Computed values

NaSnSi (P4/nmm) by r2SCAN -> ρ × λ parallel to the c axis 211.8 10⁻¹⁶ Ω m²
alpha-GeTe (R3m), biaxially strained by -1% in the (0001) plane by B3LYP -> calculated band gap 1.24 eV [measured: unstrained GeTe (R3m): optical gap = 0.8 eV (crystalline, approximate absorption edge, probably Burstein-shifted above the true gap)]
WSi3C4 (P3m1) by GFN1-xTB (tight binding) (remark: without LO-TO splitting) -> ω_max(Γ) 768 cm⁻¹
Au2AgIn (P3m1) by PET-OMAD-S (machine-learned potential) -> elastic tensor component C44 31.83 GPa, Poisson's ratio νH in the Hill approximation 0.400, longitudinal wave velocity of the polycrystalline aggregate 3.156 km s⁻¹, transverse acoustic velocity vT in polycrystalline form 1.287 km s⁻¹, θD from elastic constants 164.9 K
CaZn2As2 (P-3m1), at 6 GPa by WC -> calculated minimum direct band gap 0.599 eV
Cd2HgSeTe2 (I-4m2) by PBEsol -> compression modulus 45 GPa
Ga2AlAs3 (I-4m2), lattice fixed to that of Ga2AlP3 by PBEsol -> lowest zone-centre optic mode frequency (negative when imaginary) 58.47 cm⁻¹
argutite (GeO2), biaxially strained by +0.5% in the (001) plane by PBEsol -> elastic tensor component C33 536.3 GPa, elastic tensor component C44 137.5 GPa, energy relative to the unstrained structure 0.469 meV atom⁻¹, avg. in-plane stress (+ = tension) 1.711 GPa, Poisson's ratio νH in the Hill approximation 0.253, longitudinal wave velocity of the polycrystalline aggregate 8.011 km s⁻¹ [measured: unstrained GeO2 (P42/mnm): C33 = 599.4 GPa (single crystal, ultrasonics); unstrained GeO2 (rutile structure, P42/mnm): C44 = 161.5 GPa (298 K); unstrained GeO2 (rutile, P42/mnm): longitudinal speed of sound = 8.56 km/s (293 K, Hill average of single-crystal elastic constants, ultrasonic pulse); unstrained GeO2 (tetragonal, P42/mnm): Poisson's ratio = 0.26]
ordered AlP0.5As0.5 (P3m1), biaxially strained by -1.2% in the (11-20) plane by r2SCAN -> mean atomic volume 21.4 Å3/atom
CdCN2 (R-3m) by HSE06@PBE -> calculated minimum direct band gap 3.595 eV
TaZr2TiN4 (P4/mmm) by PBEsol -> electronic density of states near the Fermi level (within about 0.2 eV) 0.378 states/eV per atom, Voigt–Reuss–Hill shear modulus 169.5 GPa, Hill-averaged Young's modulus 427.0 GPa, elastic tensor component C11 623.8 GPa, elastic tensor component C12 133.7 GPa, elastic tensor component C13 131.6 GPa
Li3Sb (Fm-3m), +1.8% shear, axes [001] and [110] by HSE06@PBE -> calculated minimum direct band gap 2.972 eV [measured: Li3Sb (Fm-3m): smallest direct gap = 3.1 eV (film, optical)]
HfWCN (P3m1) by PBEsol (remark: without LO-TO splitting) -> ω_max(Γ) 723 cm⁻¹
L12 TaCo3, +2% uniaxial strain parallel to [001] by PBE -> electronic density of states near the Fermi level (within about 0.2 eV) 1.020 states/eV per atom, mean Fermi speed 2.403 10⁵ m/s, energy relative to the unstrained structure 3.862 meV atom⁻¹, applied uniaxial stress (σ > 0 for tension) 5.048 GPa
LaPb3 (Pm-3m) by PBEsol -> enthalpy of formation -0.49 eV atom⁻¹ [measured: formation enthalpy = -206 kJ/mol, or -0.533 eV/atom (AuCu3 type, 298 K, calorimetry)]
CdCl2-type CdBr2, biaxially strained by +2.4% in the (0001) plane by rev-vdW-DF2 -> energy relative to the unstrained structure 5.190 meV atom⁻¹, avg. in-plane stress (+ = tension) 1.281 GPa
C (Fd-3m), +2% biaxial strain in the (001) plane by PBE -> calculated minimum direct band gap 5.063 eV [measured: unstrained C (diamond, Fd-3m): smallest direct gap = 7.3 eV (298 K)]
TiWAlC (P63mc) by MACE-MPA-0 (machine-learned potential) -> lowest zone-centre optic mode frequency (negative when imaginary) 69.27 cm⁻¹
NbWC (P4/nmm) by PET-MAD-S 1.6 (machine-learned potential) -> compression modulus 276 GPa
CaO, +3% uniaxial strain parallel to [001] by PET-MAD-S 1.6+D3(BJ) (machine-learned potential) -> energy relative to the unstrained structure 7.051 meV atom⁻¹, applied uniaxial stress (σ > 0 for tension) 5.238 GPa
rock-salt BaTe (Fm-3m), uniaxially strained by +1.5% along [110], zero transverse strain by HSEsol -> calculated band gap 2.21 eV
NiAs-type NiTe (P63/mmc) by r2SCAN -> mean atomic volume 18.3 Å3/atom [measured: volume = 18.15 Å³/atom (diffraction)]
ordered Sc0.5Al0.5N (P-4m2) by PBE -> average electron effective mass 0.64 mₑ
AlBN2 (P3m1), biaxially strained by -1.2% in the (10-10) plane by PBEsol -> mean atomic volume 8.1 Å3/atom
CdCNi3 (Pm-3m), lattice fixed to that of MgCNi3 by PBEsol -> average nearest-neighbor distance ⟨dNN⟩ 2.042 angstrom, ⟨d⟩ from the Cd site to its 12 NNs 2.667 angstrom
Cu3Sn (Pm-3m) by AM05 -> electronic density of states near the Fermi level (within about 0.2 eV) 0.282 states/eV per atom, mean Fermi speed 10.87 10⁵ m/s
K2HCl (P4/mmm) by r2SCANh -> calculated band gap 4.82 eV
B2NP (P-4m2) by GFN1-xTB (tight binding) (remark: without LO-TO splitting) -> ω_max(Γ) 909 cm⁻¹
CrB-type CaSi by r2SCAN -> electronic density of states near the Fermi level (within about 0.2 eV) 0.381 states/eV per atom, mean Fermi speed 3.985 10⁵ m/s
HfTi2C3 (P-3m1) by SevenNet-0 (machine-learned potential) -> elastic tensor component C44 168.9 GPa, Poisson's ratio νH in the Hill approximation 0.265, longitudinal wave velocity of the polycrystalline aggregate 7.540 km s⁻¹, transverse acoustic velocity vT in polycrystalline form 4.263 km s⁻¹, θD from elastic constants 633.5 K
tetragonal LaOCl (P4/nmm) by PET-OMAD-S (machine-learned potential) -> mean atomic volume 19.7 Å3/atom [measured: volume = 19.46 Å³/atom (diffraction)]
wurtzite ZnS (P63mc) by PBE -> mean atomic volume 20.2 Å3/atom [measured: volume = 19.81 Å³/atom (diffraction)]